Crystal  Symmetry  Case  Functional  Remark  Volume [Å³ per atom]  experiment
Mg3ZnGe2Si2N8  P1, #1  -  PET-OMat-S (machine-learned potential)  -  11.4  -
Zn3TlPAs2  P-6m2  -0.5% biaxial strain in the (0001) plane  DFT-r2SCAN  -  21.5  -
Zn2Sn3O8  C2/m  at 1.5 GPa  PBE+D3(BJ)  -  12.7  -
ordered Sc0.5In0.5N  P4/mmm, #123  -  LAK  -  12.4  -
FeCoPtNi  Pmmm, #47  (010)-plane biaxial strain: +1.2%  PET-OMat-S (machine-learned potential)  -  12.5  -
CoVSi2  Pmmm, #47  -  DFT-PBE  -  11.8  -
YCr4B4  Ccce, #68  -  DFT-PBE  -  10.8  -
Zr3GeO8  C2/m  -  DFT-PBE  -  12.2  Zr3GeO8 (I-42m): volume 10.91 Å³/atom (diffraction)
Sr2NiCoO6  P4/mmm, #123  -  DFT-PBEsol  -  10.8  -
face-centered cubic Li  -  -  MEAM (force field)  -  21.3  volume 21.35 Å³/atom (diffraction)
Nb2CSn MAX phase  P6_3/mmc, #194  -  DFT-r2SCAN  -  15.9  -
FeCoNi  I4mm, #107  -  EAM (force field)  -  11.2  -
Al2O3  R-3, #148  -  MACE-MPA-0+D3(BJ) (machine-learned potential)  -  9.0  Al2O3 (R-3c): volume 8.50 Å³/atom (diffraction)
ordered PtGe0.5Si0.5  Pmn2_1, #31  -  DFT-PBE  -  16.1  -
HfPtS2Se2  P2/m, #10  -  PBE+D3(BJ)  -  21.4  -
Ag3SI  R3, #146  -  DFT (LDA)  -  21.3  volume 23.06 Å³/atom (diffraction)
Fe4Co  Fmmm, #69  -  DFT-PBEsol  -  10.9  -
Nb3C2  P6_3/mmc, #194  -  PET-OMat-S (machine-learned potential)  -  13.7  -
VWGe2Si2  P4/mmm, #123  (001)-plane biaxial strain: +1%  DFT-r2SCAN  -  14.1  -
LiZnN  F-43m, #216  (110)-plane biaxial strain: +1.6%  CHGNet 0.3.0 (machine-learned potential)  -  10.1  unstrained LiZnN (F-43m): volume 9.67 Å³/atom (diffraction)
BAs  P6_3/mmc, #194  under 3 GPa pressure  rev-vdW-DF2  -  16.7  BAs (F-43m) at ambient pressure: volume 13.63 Å³/atom (diffraction)
PtSi  P4/nmm, #129  -  DFT-r2SCAN  -  14.5  PtSi (Pnma): volume 14.79 Å³/atom (diffraction)
CuTlF4  Cmmm  at 1 GPa  CHGNet 0.3.0 (machine-learned potential)  doubtful: it relaxed to a cell whose proportions differ from the given one's by over 8%  15.0  -
ordered Zr1.5Ti0.5N  Amm2, #38  -  DFT (LDA)  -  14.6  -